DFT results

Within PBEsol, half-Heusler VFeSb is found to have a ρ_calc of 8.102 g cm⁻³, a mean NN distance of 2.478 Å, a lattice parameter a of 5.722 Å and an average nearest-neighbor distance at the 4-coordinate V site of 2.478 Å. Experimentally, VFeSb (F-43m) has a = 5.82 Å (powder). Within r2SCAN, In5P2AsN2 (Cm) is found to have a ρ_calc of 5.685 g cm⁻³, a mean NN distance of 2.304 Å, a lattice parameter a of 20.56 Å, a b-axis length of 3.932 Å, a cell length c of 5.544 Å and a lattice parameter β (conventional cell) of 105.6 degrees. Within r2SCAN, SrAg2Ga (R-3m) is found to have a ρ_calc of 6.343 g cm⁻³, a mean NN distance of 2.828 Å, a lattice parameter a of 4.572 Å, a cell length c of 16.19 Å and an average nearest-neighbor distance at the 6-coordinate Ag site of 2.770 Å. Within LDA, As5SbSe4Te5 (Cm) is found to have a ρ_calc of 6.274 g cm⁻³, a mean NN distance of 2.711 Å, a lattice parameter a of 20.49 Å, a b-axis length of 3.939 Å, a cell length c of 10.45 Å and a lattice parameter β (conventional cell) of 114.5 degrees.